Calculated properties

compound	symmetry	case	theory	remark	magnetic moment [μB per atom]	experiment
LaRu2BiO6	R32	-	WC	-	0.18	-
VCo2	P-3m1	-	LAK	-	0.97	-
TiTaO4	Cmmm	-	DFT-PBEsol	-	0.10	-
MgMnCo2Ag2	P2_1/m	-0.75% uniaxial strain along [001]	DFT-PBEsol	-	0.81	-
KMn2As2O8	R-3	-	PBE+U	-	0.69	-
NiPSe3 (nickel phosphorus triselenide)	R3	+0.75% biaxial strain in the (0001) plane	rev-vdW-DF2	-	0.00	-
Co8Si3Ge	Pm	-	DFT-PBE	-	0.26	-
Zr2Ni2ZnGe	Amm2	+2% uniaxial strain along [010], other dimensions held	DFT-PBE	-	0.16	-
Li3MgNi4O8	R-3m	-	PBE+U	-	0.31	-
L10 NiFe	-	+1.5% biaxial strain in the (100) plane	DFT-PBE	-	1.59	unstrained NiFe (alloy, Fm-3m): saturation moment per atom = 1.64 μB (magnetic induction)
Mn2AgAl	P4/mmm	spins alternating (001) planes	DFT-PBEsol	-	0.00	-
Bi2Mn2Ga2O9	Pbam	-	PBE+U	-	0.00	-
ScRuFe2O6	R3	-	DFT-PBE	doubtful	0.10	-
CoNiIn	P3m1	+3% biaxial strain in the (0001) plane, other dimensions held	DFT-PBE	-	0.43	-
La3FeAl2O9	Cmmm	-	DFT-PBEsol	-	0.09	-
CuZnCl4	P-4m2	-1.5% biaxial strain in the (001) plane	PBE+D3(BJ)	-	0.14	-
LuBi2FeO6	R-3	at 20 GPa	BLYP	-	0.10	-
CuCo7	P4/mmm	-1.5% biaxial strain in the (001) plane	DFT (LDA)	-	1.38	-
Fe2Co3Ni3	P-4m2	-	DFT-PBE	-	1.51	-
Co9Al2Ge	P-3m1	-	vdW-DF2	-	0.89	-
Co4Ti4Sn7	I4/mmm	-	DFT-PBE	-	0.00	-
NiPt	R-3m	-	DFT-PBE	-	0.52	NiPt (disordered, Fm-3m): saturation moment per atom = 0.25 μB (disordered, vibrating sample magnetometer)
Bi2TiAlO6	Amm2	+2% uniaxial strain along [010]	DFT-PBEsol	-	0.05	-
CuCrO2 (cuprous chromite)	C2/m	-	DFT-r2SCAN	-	0.00	-
MnTe (manganese telluride)	Cmcm	-	DFT-HSE06	-	0.00	-
MnPt2Al	Fm-3m	-	DFT-PBE	-	1.05	-
KCuMnS2	I-4m2	-	DFT-PBE	-	1.00	-
CrSbS3 (chromium antimony trisulfide)	-	2D sheet, -2.4% biaxial strain in its plane	WC	-	0.60	-
MnCoNiGe	F-43m	-	revPBE	-	1.20	MnCoNiGe (alloy, Fm-3m): saturation moment per atom = 1.025 μB (5 K, magnetisation isotherm to 50 kOe)
FePdB2	Amm2	-	DFT-PBEsol	-	0.36	-
TiBiFe2O6	R3	-	DFT-PBEsol	-	0.02	-
HfTi2VO8	Pmmm	+1% uniaxial strain along [001]	DFT-PBE	-	0.08	-